Calculations on monoclinic As2NiO8V2 [P21/c, no. 14] with PBE+U yield a volume of 12.7 Å3/atom. Calculations on rhombohedral InO3Sc [R32, no. 155] with PBEsol yield a volume of 12.2 Å3/atom. Calculations on tetragonal Se5TaV [I4mm, no. 107] (at 6 GPa) with PET-OMAD-S (machine-learned potential) yield a volume of 22.7 Å3/atom. With PBEsol, we obtain for tetragonal InLa2O6Ti [P4/mmm, no. 123] a volume of 13.0 Å3/atom. With r2SCAN, we obtain for hexagonal Ag2La [P6/mmm, no. 191] a volume of 24.8 Å3/atom. With SevenNet-l3i5 (machine-learned potential), we obtain for NiAs-type BiPt [P63/mmc, no. 194] a volume of 23.7 Å3/atom. Experimentally, it has a volume of 22.13 Å³/atom (diffraction). Calculations on cubic Ag2NiSn [Fm-3m, no. 225] (at 6 GPa) with LDA yield a volume of 15.3 Å3/atom. Calculations on Mn3PtN [P-4m2] (-1.2% biaxial strain in the (001) plane) with PBEsol yield a volume of 11.1 Å3/atom. Measurements on unstrained Mn3PtN (Pm-3m) find a volume of 12.53 Å³/atom (diffraction). Calculations on orthorhombic ordered WSe1.5Te0.5 [Imm2, no. 44] (-2.4% biaxial strain in the (010) plane) with PET-OMat-S+D3(BJ) (machine-learned potential) yield a volume of 20.5 Å3/atom. With PBE, we obtain for orthorhombic CdGa2Se4 [Fmm2, no. 42] a volume of 26.9 Å3/atom. In the lab, CdGa2Se4 (I-4) shows a volume of 25.28 Å³/atom (diffraction). Calculations on InAl4P2As3 [R3m] with PET-OMAD-S (machine-learned potential) yield a volume of 22.8 Å3/atom. Calculations on orthorhombic Ni9PdPt2 [Cmmm, no. 65] with PBE yield a volume of 12.2 Å3/atom. Calculations on cubic Cl6GdRb3 [Fm-3m, no. 225] with PBE+U yield a volume of 38.8 Å3/atom. With PBE, we obtain for tetragonal Ba2O9SrTi3 [P4/mmm, no. 123] a volume of 12.7 Å3/atom. With Buckingham (force field), we obtain for O2Ti-II (+0.75% biaxial strain in the (100) plane) a volume of 10.1 Å3/atom. When unstrained O2Ti (P42/mnm) is measured, the volume is 10.38 Å³/atom (diffraction). Calculations on MgCdZn2O4 [P3m1] (-2% uniaxial strain along [11-20]) with PET-OMAD-S (machine-learned potential) yield a volume of 12.8 Å3/atom. Calculations on rhombohedral AgCuNiSn [R3m, no. 160] with MACE-MPA-0 (machine-learned potential) yield a volume of 15.6 Å3/atom. Calculations on rhombohedral KLaO2 [R-3m, no. 166] with LDA yield a volume of 17.6 Å3/atom. In experiments on KLaO2 (R-3m), the volume is 18.49 Å³/atom (diffraction). With r2SCAN, we obtain for hexagonal MnTe [P63/mmc, no. 194] a volume of 24.5 Å3/atom. As measured, it has a volume of 25.08 Å³/atom (diffraction). Calculations on monoclinic Si6Sn5 [C2/c, no. 15] with PBE yield a volume of 22.7 Å3/atom. With PET-MAD-S 1.6 (machine-learned potential), we obtain for ZnO [F-43m] (-2% biaxial strain in the (111) plane) a volume of 11.5 Å3/atom. When unstrained ZnO (P63mc) is measured, the volume is 11.90 Å³/atom (293 K, diffraction). Calculations on orthorhombic CGe4Si4Sn [Imm2, no. 44] with PBE yield a volume of 20.6 Å3/atom. Calculations on rhombohedral ordered Ge0.2Si0.8 [R3m, no. 160] with PBEsol yield a volume of 20.5 Å3/atom. Calculations on tetragonal CoPdRuSi6 [I4mm, no. 107] (+1.2% biaxial strain in the (110) plane) with PET-OMat-S (machine-learned potential) yield a volume of 14.8 Å3/atom.